{"formula": "Sb4Se3Te3", "sg": "C2/m", "xc": "HSE06@PBE", "calculated band-gap energy [eV]": 0.0, "measured": "Sb2Se1.5Te1.5 (alloy): optical gap = 0.09 eV (optical properties)"}
{"formula": "RuIr2 intermetallic", "sg": "#38", "case": "lattice fixed to that of RuCo2", "xc": "DFT-PBE", "calculated band-gap energy [eV]": 0.0}
{"formula": "wurtzite GaAs", "sg": "P63mc", "xc": "PBE0@PBE", "calculated band-gap energy [eV]": 1.5, "measured": "GaAs (phase not stated): band gap = 1.42 eV (298 K, direct, intrinsic)"}
{"formula": "Hf2ZrSnS8", "sg": "R3m", "xc": "hybrid DFT (HSE06)", "calculated band-gap energy [eV]": 0.0}
{"formula": "CoCuNiSn intermetallic", "sg": "#216", "xc": "DFT-PBEsol", "calculated band-gap energy [eV]": 0.0}
{"formula": "Co3NiSi8 (cobalt nickel silicide)", "sg": "#221", "xc": "DFT-PBEsol", "calculated band-gap energy [eV]": 0.0}
{"formula": "ordered Al0.5Ga0.5N", "sg": "#156", "xc": "HSEsol", "calculated band-gap energy [eV]": 4.0}
{"formula": "VNbS2Se2", "sg": "#156", "xc": "DFT-PBE", "calculated band-gap energy [eV]": 0.0}
{"formula": "InAlO3 (indium aluminum oxide)", "sg": "#194", "case": "lattice fixed to that of InGaO3", "xc": "hybrid DFT (HSE06)", "calculated band-gap energy [eV]": 3.6}
{"formula": "Al3BiAsSb", "sg": "#156", "xc": "BLYP", "calculated band-gap energy [eV]": 0.0}
{"formula": "TiAl intermetallic", "sg": "#63", "case": "lattice fixed to that of HfAl", "xc": "DFT (r2SCAN)", "calculated band-gap energy [eV]": 0.0, "measured": "unstrained TiAl (P4/mmm): band gap = 0 eV (metallic, no gap)"}
{"formula": "NbCrSi (niobium chromium silicide)", "sg": "#189", "case": "lattice fixed to that of NbCrGe", "xc": "DFT-PBE", "calculated band-gap energy [eV]": 0.0}